Simulation summary

Crystal & Space group & System & Theory & Result & experiment \\
\hline
Mo2Si & I4/mcm & - & r²SCAN & density 8.44 g/cm³; energy above competing phases 61 meV/atom; cohesive energy 5.62 eV/atom; states at Fermi level 0.72 per eV per atom & - \\
tetragonal Cu$_2$GaAlS$_4$ (copper gallium aluminum sulfide) & I-4 & (100) face & r²SCAN & surface energy 1.0 J/m2 & - \\
orthorhombic SrGd$_2$O$_4$ (strontium gadolinium oxide) & Pnma & - & r²SCAN & net moment 0.0 μB/atom & - \\
monoclinic LiPH$_2$Se$_2$(111) surface & C2/m & - & r²SCAN & surface energy 0.1 J/m2 & - \\
Fe5Co4 & I4/mmm & - & r²SCAN & density 8.29 g/cm³; energy above competing phases 6 meV/atom; cohesive energy 4.89 eV/atom; states at Fermi level 0.33 per eV per atom & - \\
orthorhombic intermetallic Sc$_2$Au(001) surface & Pnma & - & r²SCAN & surface energy 1.5 J/m2 & - \\
monoclinic La$_2$CuS$_4$ (lanthanum copper sulfide) & P2$_1$/c & - & r2SCAN+rVV10 & volume 22 Å³/atom & volume 21.90 Å³/atom (diffraction) \\
tetragonal intermetallic Ni$_6$AlSn & P4/mmm & - & r²SCAN & energy of formation -0.3 eV/atom & - \\
hexagonal ScAuGe (scandium gold germanide) & P6$_3$mc & - & r²SCAN & volume 19 Å³/atom & volume 18.34 Å³/atom (diffraction) \\
pyrophanite (MnTiO$_3$) & R-3 & start: r²SCAN & DFT (r2SCAN) & band gap of the r2SCAN run from which G0W0 starts 2.06 eV & - \\
orthorhombic BaHgS$_2$ (barium mercury sulfide) & Pmc2$_1$ & - & r²SCAN & energy of formation -1.4 eV/atom & - \\
triclinic intermetallic PdAg$_4$Au$_7$(1-21) surface & P-1 & - & r²SCAN & work function 4.9 eV & - \\